First-principles data

compound, symmetry, case, theory, remark, result, experimental value
tetragonal FeIr3, "I4/mmm, tetragonal", -, HSE06, -, enthalpy of formation -0.18 eV per atom, -
monoclinic KInS, "P21/m, monoclinic", (001) in-plane biaxial strain of +1%, OFR2, -, cell volume per atom 29.4 A^3/atom, -
rock-salt ZrN, "Fm-3m, cubic", -, LAK, -, cell volume per atom 12.4 A^3/atom, volume 11.99 Å³/atom (diffraction)
tetragonal V2Ru3, "I4/mmm, tetragonal", -, r2SCAN, -, unit cell dimension a 2.981 Å; unit-cell edge length c 15.27 Å; ρ 9.912 g cm⁻³; mean nearest-neighbor separation 2.497 Å, -
Ba3V2O8, R-3m, -, TM, -, cell volume per atom 15.7 A^3/atom, volume 15.79 Å³/atom (diffraction)
tetragonal BeCN2, "I-4m2, tetragonal", -, PET-OMat-S (machine-learned potential), -, compression modulus 118 GPa, -
Zn2Cu3Ge, R-3m, on the lattice of Mg2Cu3Ge, r2SCAN, -, calculated band gap 0.00 eV, -
tetragonal HfFeGa5, "P4/mmm, tetragonal", "under uniaxial strain of -3.6% in the [100] direction, other dimensions fixed", r2SCAN, without LO-TO splitting, highest optical phonon frequency at Γ 342 1/cm, -
In2GaSbAs2, I-4m2, -, HSE06, doubtful: the gap is so narrow that the bands may be inverted, hole effective mass m_h* harmonically averaged over directions 0.046 mₑ, -
trigonal HgZn2Te3, "P3m1, trigonal", -, Stillinger-Weber (force field), -, compression modulus 49 GPa, -
HgZn3S2Se2, Pm, +1% uniaxial strain along [100], PBEsol, -, calculated band gap 0.73 eV, -
NiAs-type ScTe, "P63/mmc, hexagonal", uniaxially strained by -2% along [1-100], LDA, without LO-TO splitting, highest optical phonon frequency at Γ 243 1/cm, -
Cd4ZnSe2Te3, Imm2, -, PET-OMat-S (machine-learned potential), -, cell volume per atom 32.3 A^3/atom, -
W-phase MgYZn2, -, -, r2SCAN, -, room-temperature resistivity 11.4 μΩ·cm, -
rhombohedral Al4BAs3Sb2, "R3m, rhombohedral", at 1 GPa, PBE0, -, calculated band gap 0.51 eV, -
Ti3Cu, Fm-3m, -, HSE06, without LO-TO splitting, highest optical phonon frequency at Γ 269 1/cm, -
monoclinic Ca6Se3O2, "C2/m, monoclinic", "+1% (001) biaxial strain, out-of-plane dimension fixed", r2SCANh, -, calculated minimum direct energy gap 1.154 eV; strain energy E_s 1.916 meV per atom; average of the two in-plane principal stresses (tension taken as positive) 1.316 GPa, -
tetragonal CaAuAl, "P4/nmm, tetragonal", -, HSE06, without LO-TO splitting, highest optical phonon frequency at Γ 273 1/cm, -
Ni2Cu2Al, I4/mmm, +1% biaxial strain in the (001) plane, PET-OMat-S (machine-learned potential), without LO-TO splitting, highest optical phonon frequency at Γ 322 1/cm, -
rhombohedral ZnInAsSe, "R3m, rhombohedral", -, r2SCAN, -, enthalpy of formation -0.57 eV per atom, -
orthorhombic SiC, "Imm2, orthorhombic", at 2 GPa, PBEsol, without LO-TO splitting, highest optical phonon frequency at Γ 931 1/cm, "SiC (3-layer polytype, F-43m) at ambient pressure: highest zone-centre phonon 795 cm⁻¹ (Raman)"
orthorhombic Y2Si3, "Imm2, orthorhombic", -, r2SCAN, -, room-temperature resistivity 50.1 μΩ·cm, -
MoPt, Pmma, -2.4% biaxial strain in the (010) plane, LDA, -, cell volume per atom 14.3 A^3/atom, -
tetragonal MgC2, "P42/mnm, tetragonal", (110) in-plane biaxial strain of +1.6%, LDA, -, cell volume per atom 12.5 A^3/atom, -
rhombohedral Mg2BeCdS4, "R3m, rhombohedral", -, LMBJ, -, calculated minimum direct energy gap 3.514 eV, -
TiZr2, P6/mmm, -, HSE06, -, enthalpy of formation 0.08 eV per atom, -
orthorhombic TaNb2Pt3Al6, "Cmmm, orthorhombic", -, PBEsol, -, DOS within ~0.4 eV of E_F 0.451 states/eV per atom; highest Γ-point phonon frequency of the simulation cell 343.4 1/cm, -
Mg2GeO4, Fd-3m, +1% biaxial strain in the (001) plane, DD-r2SCANH, -, calculated band gap 6.95 eV, "Mg2GeO4 (spinel, Fd-3m): optical gap 5.1 eV (film, spectroscopic ellipsometry)"
orthorhombic Ba2Mg3CdSb4, "C222, orthorhombic", -, HSE06, -, longitudinal wave velocity of the polycrystalline aggregate 3.376 km/s; polycrystalline shear wave velocity 1.783 km/s; elastic Debye temperature θ_D 189.3 K, -
tetragonal Lu5In, "P4/mmm, tetragonal", constrained to the Y5In lattice, r2SCAN, -, DOS within ~0.2 eV of E_F 1.383 states/eV per atom, -
tetragonal CsLiCdTe2, "I-4m2, tetragonal", -, MACE-MPA-0+D3(BJ) (machine-learned potential), -, polycrystalline shear modulus in the Voigt-Reuss-Hill approximation 10.90 GPa; isotropic Young's modulus in the Voigt–Reuss–Hill (VRH) scheme 27.46 GPa; elastic stiffness coefficient c11 39.34 GPa; elastic stiffness coefficient c12 10.34 GPa; elastic stiffness coefficient c13 11.55 GPa; elastic stiffness coefficient c33 27.74 GPa, -
rhombohedral Ge2As2S2Te3, "R3m, rhombohedral", -, HSE06, -, calculated band gap 0.38 eV, -